Simulation summary

With DFT-PBEsol, we obtain for a film, in (112̄0) orientation, of ordered Cd₀.₅Zn₀.₅Te (about 9 Å thick ({110} on the underlying cubic axes), with S for the outermost Te) an ionization energy of 5.44 eV.

With DFT-PBEsol, we obtain for the (100) facet of ordered MgSn₀.₅Si₀.₅N₂ [I4̄, No. 82] (4.7 Å film) an ionization energy of 4.44 eV.

With DFT (LDA), we obtain for the (001) facet of beta-zinc diphosphide [P2₁/c, No. 14] (11.2 Å film) an electron affinity of 5.02 eV.

Calculations on the (111) surface of antifluorite Li2Se [Fm-3m] (10.3 Å film) with PBEsol+D3(BJ) yield an ionization energy of 4.39 eV.

With DFT (r2SCAN), we obtain for Pt_Co in CoCuSi₂ [Pmc2₁, No. 26] (25% Pt) a density of states within about 0.4 eV of the Fermi level of 0.310 states/eV per atom.

Calculations on B_C in NbMoCN [P6₃mc, No. 186] (1 in 8) with DFT-PBE yield a substitution energy of 0.53 eV.

Calculations on S_Sb (next to 1 Al and 3 In) in In₂AlAsSb₂ [P3m1, No. 156] (1 in 8) with DFT-PBEsol yield a density of states within about 0.4 eV of the Fermi level of 0.146 states/eV per atom.

Calculations on In₂Ga₃N₂As₃ [Imm2, No. 44] with DFT-PBE yield a calculated band gap of 0.00 eV.

Calculations on Co substituting for Cu in PtCuAl3 [P3m1] (1 in 6) with DFT (r2SCAN) (remark: doubtful: it includes the strain energy of another functional's geometry) yield a substitution energy of -0.85 eV.

With DFT (LDA), we obtain for a sheet of GeBiSbTe4 [R3m] (2 layers) an ionization energy of 4.80 eV.

With rev-vdW-DF2, we obtain for a free-standing 2D crystal of r-boron nitride [R3m, No. 160] (3 layers) a cleavage energy of 0.40 J/m2.

Calculations on a free-standing 2D crystal of PbSnO₂ with BLYP (remark: doubtful) yield an ionization energy of 3.58 eV.

Calculations on the (100) surface of IrSbS [Pmn21] (9.6 Å film) with DFT (LDA) yield a mean distance to the nearest neighbour of 2.370 Å, a distance between the film's outermost nuclei of 7.857 Å and a shortest distance between two atoms of 2.213 Å.

Calculations on a film, in (010) orientation, of zirconia (ZrO₂) (about 8 Å thick) with DFT (r2SCAN) yield an electron affinity of 1.28 eV.

With MACE-MPA-0 (machine-learned potential), we obtain for In₂CS [P3m1, No. 156] a lowest optical phonon at the zone centre (negative if imaginary) of 50.54 cm⁻¹.

Calculations on the (112̄0) facet of ferroelectric lithium tantalate (5.2 Å film) with WC yield an electron affinity of 2.27 eV.

With MACE-MPA-0 (machine-learned potential), we obtain for S substituting for Se in La2O2Se [P-3m1] (1 in 6) a substitution energy of -0.20 eV.

Calculations on neutral Li_Sb in LiPd₂Sb [Fm3̄m, No. 225] (32-atom cell) with DFT-PBE yield a mean outward shift of the defect site's first shell of neighbours of -0.032 Å and a largest shift of a host atom of 0.032 Å.

With LAK, we obtain for the (111) surface of C [Fd-3m] (4.1 Å film, hydrogen-capped) a calculated band gap of 3.47 eV. In experiments on bulk C (diamond, Fd-3m), the band gap is 5.5 eV (298 K).

With PET-OMat-S (machine-learned potential), we obtain for monoclinic hafnium oxide a volume of 11.7 Å³/atom. As measured, it has a volume of 11.53 Å³/atom (diffraction).

Calculations on the (010) surface of CoNi3Si2 [P21/m] (7.3 Å film) with DFT-PBEsol yield a calculated band gap of 0.00 eV.

With MACE-MPA-0 (machine-learned potential), we obtain for ScAlO3 [R32] an elastic constant C44 of 88.81 GPa.

With PBE+D3(BJ), we obtain for LiBiSb₇InTe₁₄ [Pm, No. 6] a formation energy of -0.21 eV/atom.

With LDA (VWN), we obtain for NiPt₁₅ [Im3̄m, No. 229] a density of states within about 0.4 eV of the Fermi level of 1.631 states/eV per atom.

With r2SCAN+rVV10, we obtain for RhCo [R3̄m, No. 166] a density of states within about 0.4 eV of the Fermi level of 1.016 states/eV per atom, a spin polarisation near the Fermi level of -56.90 % and a largest spin moment on one atom of 2.189 μB.

Calculations on neutral Seᵢ in ordered Sb₂S₀.₅Se₀.₅Te₂ [P1, No. 1] (30-atom cell, from the pure elements) with PBE+D3(BJ) yield a formation energy of 1.16 eV.

Calculations on Ge_P in B₂NP [P3m1, No. 156] (11.1% Ge) with DFT (LDA) yield a calculated gap between filled and empty levels of 0.000 eV.

Calculations on the (101) facet of ditantalum silicide (Ta₂Si) [I4/mcm, No. 140] (3.9 Å film) with DFT-PBEsol yield a mean distance to the nearest neighbour of 2.579 Å, a distance between the film's outermost nuclei of 2.381 Å and a shortest distance between two atoms of 2.508 Å.

With DFT-PBEsol, we obtain for a film, in (001) orientation, of MgCuAl₂ (about 14 Å thick, with Ti for the outermost Al) a net magnetic moment of 0.16 μB/atom.

With DFT-PBE, we obtain for the (001) facet of barium orthostannate (Ba₂SnO₄) [I4/mmm, No. 139] (20.2 Å film) an ionization energy of 3.67 eV.

Calculations on the (0001) surface of hexagonal Rb3Sb [P63/mmc] (16.7 Å film) with PET-OMAD-S (machine-learned potential) yield a surface energy of 0.15 J/m2.

Calculations on the (101̄0) facet of CoNi₂Al₃ [P3̄m1, No. 164] (7.0 Å film) with DFT (r2SCAN) (remark: doubtful: it includes the strain energy of another functional's geometry) yield a surface energy of 2.20 J/m2.